Computed values

rVV10 run on monoclinic PbMnBr2I2 (space group No. 12), at the lattice parameters of PbCdBr2I2 finished: lowest optical-branch frequency at the BZ center (negative for an imaginary mode) = 37.04 1/cm
DFT-PBEsol run on tetragonal Rh2CuAl (space group No. 99) finished: ρ × λ (directional average) = 8.343 10⁻¹⁶ Ω m², bulk resistivity × MFP, basal plane = 6.125 10⁻¹⁶ Ω m², ρλ along the c-axis = 30.27 10⁻¹⁶ Ω m², Poisson's ratio ν_H in the Hill approximation = 0.334, polycrystalline longitudinal sound velocity = 5.724 km s⁻¹, aggregate shear-wave velocity V_S = 2.861 km s⁻¹
HSE06+D3 run on tetragonal elemental nitrogen (N) (space group No. 136) (remark: doubtful: two programs disagree under rev-vdW-DF2) finished: mean atomic volume = 21.0 Å³/atom
DFT-HSE06 run on rhombohedral YGaN2 (space group No. 160), at the lattice parameters of ScGaN2 finished: calculated energy band gap = 2.73 eV
SevenNet-0 (machine-learned potential) run on B2 TiCu finished: mean atomic volume = 14.6 Å³/atom; vs lab value: TiCu (P4/mmm): volume 14.08 Å³/atom (diffraction)
DFT-PBEsol run on tetragonal gallium sesquitelluride (Ga2Te3) (space group No. 109), (001) in-plane biaxial strain of +1.5% (remark: without LO-TO splitting) finished: highest phonon wavenumber at q = 0 (without LO–TO splitting) = 248 1/cm
DFT-r2SCAN run on D019 Zr3Al finished: formation energy per atom = -0.31 eV per atom
PET-MAD-S 1.6 (machine-learned potential) run on cubic Mg4LaY (space group No. 216) finished: mean atomic volume = 27.1 Å³/atom
PET-OMAD-S (machine-learned potential) run on CaSnSe2 (space group R-3m) (remark: without LO-TO splitting) finished: highest phonon wavenumber at q = 0 (without LO–TO splitting) = 202 1/cm
PET-OMat-S (machine-learned potential) run on VW2Mo5 (space group I4/mmm) finished: mean atomic volume = 15.6 Å³/atom
DFT-PBEsol run on orthorhombic SrCaMgPAs (space group No. 36), external pressure of 1 GPa finished: lowest optical-branch frequency at the BZ center (negative for an imaginary mode) = 80.95 1/cm
DFT (LDA) run on monoclinic In2GaAlP4 (space group No. 8), (100) in-plane biaxial strain of -2.4% finished: ΔE vs. the undeformed cell = 14.32 meV atom⁻¹, mean in-plane normal stress in the tension-positive convention = -4.287 GPa
DFT-PBEsol run on monoclinic Mg2ZnAsClI2 (space group No. 6) (remark: doubtful: the cell and its end members may not have kept one structure) finished: E_mix (ref. Zn3AsClI2 and Mg3AsClI2, both Pm) = -27.61 meV atom⁻¹
DFT-HSE06 run on MgZnHgO3 (space group P2/m) finished: mean atomic volume = 12.0 Å³/atom
PET-MAD-S 1.6 (machine-learned potential) run on hexagonal ScAlCO (space group No. 186), [1-100] axis strained uniaxially by +0.8% finished: mean atomic volume = 11.7 Å³/atom; vs lab value: unstrained ScAlCO (R-3m): volume 11.55 Å³/atom (293 K, diffraction)
DFT-HSE06 run on Mn2AlPb (space group I4mm) finished: density of states within about 0.2 eV of the Fermi energy = 0.440 states/eV per atom, mean magnitude of the group velocity on the Fermi surface = 2.729 10⁵ m/s, G_VRH = 79.32 GPa, polycrystalline Young's modulus (Hill) = 195.6 GPa, stiffness matrix element C11 = 274.4 GPa, stiffness matrix element C12 = 26.29 GPa
DFT-PBEsol run on MgZrN2 (space group R-3m) finished: calculated energy band gap = 1.01 eV
DFT-HSE06 run on CsKBr2 (space group R-3m), at 3 GPa finished: calculated minimum direct band gap = 5.854 eV
r2SCAN+SOC run on NbRh2 (space group Cmmm) finished: density of states within about 0.2 eV of the Fermi energy = 0.599 states/eV per atom
DFT-r2SCAN run on In3BP4 (space group R3m) finished: formation energy per atom = -0.07 eV per atom
DFT (LDA) run on tetragonal NbTiSi (space group No. 139) finished: density of states within about 0.4 eV of the Fermi energy = 0.666 states/eV per atom
PET-OMat-S+D3(BJ) (machine-learned potential) run on MgZrTiO5 (space group Cmc21), at 2 GPa finished: mean atomic volume = 12.3 Å³/atom
DFT-PBEsol run on tetragonal TaNb2Pt3 (space group No. 123) finished: bulk modulus = 262 GPa
r2SCAN+D3(BJ) run on orthorhombic GeAsSe (space group No. 52), [010] axis strained uniaxially by +0.75% finished: ΔE vs. the undeformed cell = 0.237 meV atom⁻¹, uniaxial normal stress (compression negative) = 0.393 GPa
DFT-HSE06 run on cubic WPtCuZn (space group No. 216) finished: calculated energy band gap = 0.00 eV
HISS run on triclinic TlIn3H4O4 (space group No. 1) finished: calculated energy band gap = 1.30 eV
SevenNet-l3i5 (machine-learned potential) run on Mg3Zn2S4Te (space group P1) finished: bulk modulus = 54 GPa
DFT-HSE06 run on Sc2Si3Ge (space group R-3m) finished: formation energy per atom = -0.22 eV per atom
mBEEF run on WRuIrRh (space group Pmmm) finished: formation energy per atom = -0.28 eV per atom
optB88-vdW run on AgPO3 (space group C2/m), on the lattice of AgAsO3 finished: calculated minimum direct band gap = 0.178 eV
HISS run on cubic Ba2TiMnO6 (space group No. 225) (remark: not the ground state) finished: calculated energy band gap = 2.97 eV
PET-OMat-S (machine-learned potential) run on trigonal Nb2W2VC5 (space group No. 156) finished: lowest optical-branch frequency at the BZ center (negative for an imaginary mode) = 75.99 1/cm